Calculated properties

## ZrSnO4 (space group I41md)
rigid-ion Morse (force field) results
atomic volume: 12.4 A^3/atom

## Hf2PtGe (hafnium platinum germanide) (space group P21/m), (001) in-plane biaxial strain of +0.5%
PBEsol results
atomic volume: 18.6 A^3/atom

## C4H9PO4S (space group Pc)
r2SCAN+rVV10 results
atomic volume: 10.6 A^3/atom

## copper zinc tin sulphide (space group Ama2)
PBEsol results
atomic volume: 19.5 A^3/atom
experiment: Cu2ZnSnS4 (I-4): volume 20.02 Å³/atom (293 K, diffraction)

## Heusler HfNi2Sn
rSCAN results
atomic volume: 15.0 A^3/atom
experiment: volume 15.19 Å³/atom (diffraction)

## In9SnBi2 (space group P4/mmm), +0.5% biaxial strain in the (001) plane
PET-MAD-S 1.6 (machine-learned potential) results
atomic volume: 27.3 A^3/atom

## Zr2PdCu3Al2 intermetallic (space group P3m1)
MACE-MPA-0 (machine-learned potential) results
atomic volume: 16.1 A^3/atom

## MnMoFe2As4 (space group Pm)
HSE06 results
atomic volume: 16.2 A^3/atom

## Sr4Cd3Ga intermetallic (space group Pmm2)
PBEsol results
atomic volume: 32.7 A^3/atom

## Cs2NiRhS4 (cesium nickel rhodium sulfide) (space group P2/c), -2% [010] uniaxial strain
HSE06 results
atomic volume: 22.0 A^3/atom

## LaPd intermetallic (space group Cmcm)
r2SCAN results
atomic volume: 25.6 A^3/atom

## Ba2RhPdSn4 intermetallic (space group Amm2), (100) in-plane biaxial strain of -1.5%
PBEsol results
atomic volume: 26.0 A^3/atom

## EuMg5 intermetallic (space group Cmmm)
HSE12s results
remark: not the ground state
atomic volume: 26.6 A^3/atom
experiment: EuMg5 (P63/mmc): volume 28.07 Å³/atom (diffraction)

## ordered Sn0.6Si0.4 (space group R-3m), pressure: 0.5 GPa
PBEsol results
atomic volume: 28.2 A^3/atom

## TaPd8 (space group I4/mmm)
MS-B86bl results
atomic volume: 14.9 A^3/atom

## Sc2IrCo intermetallic (space group Fm-3m)
PBEsol results
atomic volume: 15.5 A^3/atom